Simulation summary

tetragonal LiMgLaPd$_{2}$ (I$\bar{4}$m2, #119) | PET-OMAD-S (machine-learned potential) (remark: without LO-TO splitting) | highest zone-center phonon frequency: 393 cm-1
trigonal LaYCu$_{2}$S$_{4}$ (P$\bar{3}$m1, #164), biaxial ε$_{∥}$ = +0.75%, (11$\bar{2}$0) plane | PBEsol (remark: without LO-TO splitting) | highest zone-center phonon frequency: 434 cm-1
WC-type molybdenum monocarbide, biaxial ε$_{∥}$ = +3%, (10$\bar{1}$0) plane | PBEsol (remark: without LO-TO splitting) | highest zone-center phonon frequency: 568 cm-1
rhombohedral In$_{2}$Al$_{2}$As$_{3}$Sb (R3m, #160) | GFN1-xTB (tight binding) (remark: without LO-TO splitting) | highest zone-center phonon frequency: 323 cm-1
trigonal TlGa$_{3}$Al$_{2}$N$_{6}$ (P3m1, #156) | SevenNet-0 (machine-learned potential) (remark: without LO-TO splitting) | highest zone-center phonon frequency: 725 cm-1
trigonal MgCa$_{2}$F$_{6}$ (P$\bar{3}$1m, #162) | PBEsol (remark: without LO-TO splitting) | highest zone-center phonon frequency: 426 cm-1
α-carbon monoxide, at p = 1 GPa | r2SCAN+D3(BJ) (remark: without LO-TO splitting) | highest zone-center phonon frequency: 2194 cm-1; vs observed: CO (P213) at ambient pressure: highest zone-centre phonon 2139 cm⁻¹ (Raman scattering)
InS (P63/mmc) | sX-LDA (remark: without LO-TO splitting) | highest zone-center phonon frequency: 302 cm-1; vs observed: InS (Pnnm): highest zone-centre phonon 317.6 cm⁻¹ (single crystal, 300 K, Raman scattering)
cubic Ta$_{3}$Ru (Pm$\bar{3}$n, #223) | r2SCAN (remark: without LO-TO splitting) | highest zone-center phonon frequency: 265 cm-1
monoclinic SrGa$_{4}$O$_{7}$ (C2/c, #15) | r2SCAN (remark: without LO-TO splitting) | highest zone-center phonon frequency: 829 cm-1
rhombohedral Ga$_{3}$AlN$_{2}$As$_{2}$ (R3m, #160), same cell size and shape as Ga$_{3}$AlN$_{2}$P$_{2}$ | PET-OMat-S (machine-learned potential) (remark: without LO-TO splitting) | highest zone-center phonon frequency: 702 cm-1
hexagonal IrGe$_{2}$ (P6/mmm, #191) | HISS+SOC (remark: without LO-TO splitting) | highest zone-center phonon frequency: 191 cm-1